Formula & Symmetry & Method & Volume [Å³ per atom] & experiment \\
\hline
MnCoP$_2$ & Pmc2$_1$, no. 26 & r²SCAN & 11.7 & - \\
Gd$_4$Te$_7$ & P$\bar{4}$m2, no. 115 & r²SCAN & 31.1 & - \\
tetragonal ZrOS & P4/nmm, no. 129 & r²SCAN & 13.8 & ZrOS (P213): volume = 15.40 Å³/atom (diffraction) \\
Zr$_2$Mo$_2$C$_3$ & R$\bar{3}$m, no. 166 & r²SCAN & 12.7 & - \\
Zr$_3$TiPb$_2$N$_2$ & P3m1, no. 156 & r²SCAN & 17.3 & - \\
TiV$_2$O$_7$ & Pa$\bar{3}$, no. 205 & HSE & 15.6 & - \\
RbGe & P$\bar{4}$3n, no. 218 & r²SCAN & 36.3 & volume = 35.92 Å³/atom (296 K, diffraction) \\
KCl5 & Cm & rev-vdW-DF2 & 29.9 & - \\
AlOF & Pnma & r²SCAN & 10.3 & - \\
HgIn$_2$Te & R$\bar{3}$m, no. 166 & r2SCAN+rVV10 & 28.3 & - \\
TiFeP & Pnma, no. 62 & r²SCAN & 12.6 & - \\
YCo2H6 & P6/mmm & r²SCAN & 7.7 & - \\